At the DFT-r2SCAN level, Ru6Al5Si (Cmmm) shows a bulk modulus of 232 GPa.
At the PET-OMat-S (machine-learned potential) level, orthorhombic BeSnPAs (I2$_1$2$_1$2$_1$, #24) shows a bulk modulus of 65 GPa.
At the DFT-r2SCAN level, ZrB (Pnma) shows a bulk modulus of 177 GPa.
At the DFT-PBEsol level, NiAlSn (F-43m) (on the lattice of NiAlGe) shows a bulk modulus of 226 GPa.
At the PET-OMat-S (machine-learned potential) level, RuAgCo (P3m1) shows a bulk modulus of 157 GPa.
Measurements on VPd3 (I4/mmm) find a bulk modulus of 180.3 GPa (ultrasonic sound velocities at 10 MHz). According to DFT-r2SCAN, hexagonal VPd$_3$ (P6$_3$/mmc, #194) has a bulk modulus of 176 GPa.
At the DFT-PBEsol level, Pb2AlNbO6 (Fm-3m) shows a bulk modulus of 186 GPa.
According to DFT-PBEsol, In5BiSe4 (Immm) has a bulk modulus of 54 GPa.